## MgHgZn2Te4 in P-4m2, no. 115
HSE results
calculated energy gap: 1.5 eV

## HfZrS4, ultrathin sheet, +0.8% uniaxial strain along a shortest lattice vector
GGA-PBEsol results
ionization potential (IP): 6.3 eV

## Sr2HfSnO6 in Fm-3m, no. 225
HSE results
calculated energy gap: 5.4 eV

## GeGaSbTe4, ultrathin sheet
GGA-PBE results
remark: doubtful
E_vac − E_CBM: 5.0 eV

## PbCdGeSe4 in I-4
GGA-PBEsol results
average volume per atom: 30 Å3/atom

## tetragonal perovskite KNbO3
BLYP results
remark: doubtful: it includes the strain energy of another functional's geometry
enthalpy of formation: -2.5 eV per atom
expt.: KNbO3 (orthorhombic perovskite, Amm2): formation enthalpy = -1336 kJ/mol (powder, 298 K, oxide melt solution calorimetry with thermochemical cycle)

## rock-salt CsCl, at 1 GPa
GGA-PBE results
remark: without LO-TO splitting
highest optical phonon frequency at Γ: 106 cm-1
expt.: CsCl (Pm-3m): highest zone-centre phonon = 101 cm⁻¹ (film, far-infrared transmission)

## wurtzite CdTe
GGA-PBEsol results
directional harmonic mean hole mass ⟨1/m_h*⟩⁻¹: 0.148 m_0
Hill-averaged shear modulus G_H: 12.65 GPa
Hill-averaged Young's modulus: 34.62 GPa
elastic constant C11: 60.74 GPa
elastic constant C12: 37.76 GPa
expt.: CdTe (F-43m): hole mass = 0.63 m_e, shear modulus = 14.2 GPa; CdTe (cubic, F-43m): Young's modulus = 36.52 GPa